Computed values

Compound	Space group	Case	Method	Result	experimental value
trigonal CaB2F8	P-3m1	-	HSE06	calculated minimum direct band gap 10.32 eV	-
tetragonal Sc6AlN7	I4/mmm	-	mBEEF	calculated minimum direct band gap 0.548 eV	-
ZrS3	Cmcm	at 3 GPa	HSE06+D3	calculated minimum direct band gap 1.689 eV; orientationally averaged effective hole mass (harmonic average) 1.031 m0	ZrS3 (P21/m) at ambient pressure: hole mass = 0.49 m_e (along a, nano-ARPES); ZrS3 (ZrSe3 type, P21/m) at ambient pressure: smallest direct gap = 2.57 eV (single crystal, E perpendicular to b, optical absorption)
triclinic C6H11NO5	P1	+1% uniaxial deformation along [010]	DD-r2SCANH	calculated minimum direct band gap 9.354 eV	-
orthorhombic Ga2AlN2P	Imm2	under biaxial strain of +1% in the (010) plane, other dimensions fixed	HSE06	calculated minimum direct band gap 1.240 eV; median optical transition energy 6.896 eV	-
rhombohedral CdSnSi2O6	R-3	-	HSE06	calculated minimum direct band gap 2.458 eV; orientationally averaged effective hole mass (harmonic average) 0.733 m0	-
orthorhombic Bi2TeO6	Aea2	-	HSE06	calculated minimum direct band gap 2.784 eV; median optical transition energy 8.306 eV	-
tetragonal Rb2CsNbO4	I-42m	+4.5% shear deformation between [001] and [100]	evGW0@r2SCAN	calculated minimum direct band gap 5.469 eV	-
rhombohedral In2Al3NP4	R3m	-	B1WC	calculated minimum direct band gap 0.578 eV	-
cubic Y2Si2O7	Fd-3m	uniaxially strained by +1% along [110], zero transverse strain	HSE12s	calculated minimum direct band gap 7.128 eV	-
triclinic C4H20B4Cl2N2O6	P-1	at p = 1 GPa	revM06	calculated minimum direct band gap 7.362 eV	-
orthorhombic BSe	Fmm2	-	MN15	calculated minimum direct band gap 5.625 eV	-